First-principles data

Task: estimate the GGA-PBE result for a sheet of C (+2.4% biaxial strain in its plane) (remark: doubtful).
Answer: work function 4.44 eV

Q: What does mBJ give for Rb2PbO3 in Cmc21?
A: The theoretical smallest direct gap is 2.563 eV.

Task: estimate the GGA-PBE result for WMoAl4 in F222.
Answer: density of states within about 0.2 eV of the Fermi level 0.454 states/eV per atom

Task: estimate the GGA-PBE result for ZrTiTe4 in P-3m1 (remark: doubtful: it includes the strain energy of another functional's geometry).
Answer: formation energy -0.79 eV per atom

Q: What does WC give for SnTiSi2O8 in Pmmm?
A: The theoretical smallest direct gap is 1.309 eV.

Q: What does PBE+D3 give for MgZnNI in R3m (at a pressure of 12 GPa)?
A: The volume is 15.0 Å³ per atom.

Q: What does GGA-PBEsol give for InAlPAs in Pmm2 (-1.5% biaxial strain in the (001) plane)?
A: The energy relative to the unstrained cell is 3.269 meV/atom and the mean in-plane stress, positive in tension is -1.498 GPa.

Task: estimate the MACE-MPA-0 (machine-learned potential) result for WMoO6 in P4mm (at a pressure of 4.5 GPa).
Answer: volume 14.1 Å³ per atom

Q: What does GFN1-xTB (tight binding) give for Ti8C5 in R-3m (biaxial ε_∥ = -1.2%, (0001) plane)?
A: The volume is 11.7 Å³ per atom.

Task: estimate the DFT-LDA result for Sn3N4 in I-43d.
Answer: bulk modulus 108 GPa
In the lab, Sn3N4 (γ, spinel, Fd-3m) shows a bulk modulus of 149 GPa (equation of state).

Task: estimate the r²SCAN result for TiNi in P4/nmm (biaxial ε_∥ = +1%, (001) plane) (remark: doubtful: it includes the strain energy of another functional's geometry).
Answer: energy relative to the unstrained cell -1.180 meV/atom

Task: estimate the GGA-PBE result for fcc In.
Answer: volume 27.5 Å³ per atom
Experiment gives In (I4/mmm) a volume of 26.02 Å³/atom (diffraction).

Task: estimate the AM05 result for GeSnO2 in Imma.
Answer: mean electron effective mass 0.37 electron masses

Task: estimate the GW (G0W0 from PBE) result for InGaN2 in P-4m2.
Answer: theoretical band gap 0.90 eV
Experiment gives In0.5Ga0.5N (alloy, wurtzite, P63mc) a band gap of 1.75 eV (film, 295 K, optical absorption).

Task: estimate the BLYP result for TiV2NbS8 in Cmm2 (remark: doubtful: it includes the strain energy of another functional's geometry).
Answer: formation energy -0.92 eV per atom

Task: estimate the r²SCAN result for GaAl2PAs2 in P3m1.
Answer: theoretical smallest direct gap 1.936 eV

Task: estimate the HSE03 result for a sheet of GeSb2STe3 (remark: doubtful).
Answer: ionization potential 5.17 eV

Task: estimate the GGA-PBEsol result for Cu2Ag4GaSi in R-3m (remark: doubtful: it includes the strain energy of another functional's geometry).
Answer: formation energy 0.10 eV per atom

Q: What does GGA-PBE give for HgMg2STe2 in P3m1?
A: The shear modulus (Hill average) is 13.96 GPa, the Young's modulus (Hill average) is 37.37 GPa, the elastic constant C11 is 60.59 GPa, the elastic constant C12 is 28.67 GPa and the elastic constant C13 is 25.43 GPa.

Task: estimate the RPBE result for γ-TiH in P42/mmc (at a pressure of 5 GPa).
Answer: density of states within about 0.2 eV of the Fermi level 0.535 states/eV per atom and mean Fermi velocity 2.652 10⁵ m/s

Task: estimate the DFT-LDA result for MgTiO3 in P4mm.
Answer: volume 11.7 Å³ per atom
When MgTiO3 (R-3) is measured, the volume is 10.25 Å³/atom (diffraction).

Task: estimate the GGA-PBEsol result for AlGaV2Se8 in C2 (+1.5% biaxial strain in the (001) plane).
Answer: energy relative to the unstrained cell 1.613 meV/atom and mean in-plane stress, positive in tension 0.670 GPa

Task: estimate the GGA-PBE result for GaB2AsSb2 in P3m1.
Answer: formation energy 0.34 eV per atom

Q: What does rev-vdW-DF2 give for WMoSe4 in P-6m2 (biaxial ε_∥ = -2.4%, (0001) plane)?
A: The volume is 19.8 Å³ per atom.